DFT results

Calculations on D019 Ni3Zr with PET-OMat-S (machine-learned potential) yield a volume of 13.1 Å³ per atom. In experiments on it, the volume is 13.13 Å³/atom (diffraction).

With DFT-LDA, we obtain for frankdicksonite (barium difluoride) a volume of 18.4 Å³ per atom. In experiments on it, the volume is 19.86 Å³/atom (diffraction).

With DFT (PBE), we obtain for AlBAs2 [P-4m2, no. 115] a volume of 18.5 Å³ per atom.

With DFT (PBEsol), we obtain for NaCl-type tin monoarsenide (under an applied pressure of 1.5 GPa) a volume of 22.8 Å³ per atom.

With DFT (r2SCAN), we obtain for delta-Ni2Al3 a volume of 13.5 Å³ per atom.

Calculations on A15 Mo3Ge [Pm-3n] with DFT (r2SCAN) yield a volume of 15.1 Å³ per atom.

With DFT (r2SCAN), we obtain for B2 TiRu ((001) plane strained biaxially by +1%) a volume of 14.6 Å³ per atom. Measurements on unstrained TiRu (Pm-3m) find a volume of 14.47 Å³/atom (diffraction).

With WC, we obtain for Sr4SeO3 [Pm-3m] a volume of 20.8 Å³ per atom.